{"compound": "MgHf5", "space_group": "P-62m", "method": "DFT-HSE06", "theoretical electronic band gap [eV]": 0.00}
{"compound": "trigonal vanadium ditelluride", "space_group": "P3̄m1", "method": "r2SCAN+rVV10", "lattice parameter a [Å]": 3.706, "lattice parameter c [Å]": 6.526, "crystal density [g/cm³]": 6.550, "mean NN distance [Å]": 2.713, "minimum pair distance r_min around V sites [Å]": 2.713, "experiment": "a = 3.689, c = 6.405 Å (CdI2 type)"}
{"compound": "hexagonal PtTe", "space_group": "P6₃/mmc", "method": "DFT-HSE06", "density of states within about 0.2 eV of the Fermi energy [states/eV per atom]": 0.414, "average v_F [10⁵ m/s]": 8.155}
{"compound": "tetragonal XeCl₄", "space_group": "I4/m", "system": "at 4 GPa", "method": "RS-DDH+SOC", "theoretical electronic band gap [eV]": 3.74}
{"compound": "tetragonal Zn₄Ag₄Bi₃Sb", "space_group": "I4mm", "method": "DFT-HSE06", "remark": "doubtful: it relaxed to a cell whose proportions differ from the given one's by over 8%", "formation enthalpy [eV atom⁻¹]": 0.05}
{"compound": "LuAl2CNO", "space_group": "R-3m", "method": "DFT-PBEsol", "remark": "doubtful: the gap is so narrow that the bands may be inverted", "hole conductivity effective mass (directional harmonic mean) [m_0]": 0.433}
{"compound": "trigonal mercuric selenide", "space_group": "P3₂21", "method": "DFT-HSE06", "lattice parameter a [Å]": 4.524, "lattice parameter c [Å]": 9.929, "crystal density [g/cm³]": 7.914, "mean NN distance [Å]": 2.494, "shortest bond length from Hg to its first coordination sphere [Å]": 2.494, "distance from Hg to its farthest first-shell neighbor [Å]": 2.494, "experiment": "HgSe (cubic, F-43m): density 8.26 g/cm³"}
{"compound": "hexagonal BaPd₃Ni₂", "space_group": "P6/mmm", "method": "PET-OMat-S (machine-learned potential)", "softest optical mode frequency at q = 0 (negative if unstable) [cm⁻¹]": 76.63}
{"compound": "HfSe3", "space_group": "Cmcm", "system": "at 1 GPa", "method": "DFT (LDA)", "density of states within about 0.2 eV of the Fermi energy [states/eV per atom]": 0.104}
{"compound": "orthorhombic tellurium dioxide", "space_group": "Ima2", "method": "DFT-PBEsol", "volume per atom [A^3/atom]": 16.2, "experiment": "TeO2 (P41212): volume 14.70 Å³/atom (diffraction)"}
{"compound": "Pd2CdIn5", "space_group": "Amm2", "system": "at 1 GPa", "method": "DFT-PBEsol", "volume per atom [A^3/atom]": 20.5}
{"compound": "rhombohedral K₅CuAs₂", "space_group": "R3̄m", "method": "DFT-PBEsol", "theoretical direct band gap [eV]": 0.841}
{"compound": "TaCr8", "space_group": "I4/mmm", "system": "+3.38% shear strain between [100] and [001]", "method": "PET-OMat-S (machine-learned potential)", "strain energy [meV atom⁻¹]": 3.928, "stress in shear [GPa]": 3.001}
{"compound": "monoclinic Pb₃SnTe₄", "space_group": "C2/m", "system": "under biaxial strain of +0.5% in the (001) plane", "method": "DFT-PBEsol", "volume per atom [A^3/atom]": 33.1}
{"compound": "Ruddlesden–Popper Sr₄Ti₃O₁₀", "system": "at 3 GPa", "method": "PET-MAD-S 1.6 (machine-learned potential)", "volume per atom [A^3/atom]": 12.4}
{"compound": "monoclinic HfGeN₂O", "space_group": "Cc", "system": "under biaxial strain of -0.5% in the (001) plane", "method": "evGW0@PBEsol", "theoretical direct band gap [eV]": 5.037}
{"compound": "cubic C₄H₁₂Br₄FeAs", "space_group": "F4̄3m", "system": "at 3 GPa", "method": "HSEsol", "hole conductivity effective mass (directional harmonic mean) [m_0]": 0.778, "maximum local spin moment [Bohr magnetons]": 3.947}
{"compound": "tetragonal Cu₂MoSe₄", "space_group": "I4̄2m", "system": "+2.4% shear, axes [100] and [001]", "method": "DFT (LDA)", "strain energy [meV atom⁻¹]": 0.453, "stress in shear [GPa]": 0.283}
{"compound": "tetragonal Pd₅SnPb", "space_group": "P4/mmm", "system": "+0.5% [001] uniaxial strain", "method": "DFT-r2SCAN", "avg. transverse strain ε_T [%]": -0.200}
{"compound": "hexagonal Ti₂TaC", "space_group": "P6₃/mmc", "system": "at 10 GPa", "method": "DFT-HSE06", "theoretical electronic band gap [eV]": 0.00}
{"compound": "Au2AlInS4", "space_group": "P2221", "method": "DFT-PBEsol", "electron effective mass [m_0]": 0.21}
{"compound": "orthorhombic TaIr", "space_group": "Pmma", "method": "optB86b-vdW", "remark": "doubtful: it includes the strain energy of another functional's geometry", "formation enthalpy [eV atom⁻¹]": -0.60}
{"compound": "trigonal Ni₅Cu₇", "space_group": "P3m1", "system": "under biaxial strain of -2.4% in the (0001) plane", "method": "DFT-r2SCAN", "net magnetic moment μ [μ_B/atom]": 0.20}
{"compound": "tetragonal Co₄Al₃Si", "space_group": "P4/mmm", "system": "at 2.5 GPa", "method": "DFT-PBEsol", "lattice parameter a [Å]": 2.784, "lattice parameter c [Å]": 11.26, "crystal density [g/cm³]": 6.560, "mean NN distance [Å]": 2.396, "shortest bond length from Si to its first coordination sphere [Å]": 2.355, "distance from Si to its farthest first-shell neighbor [Å]": 2.355}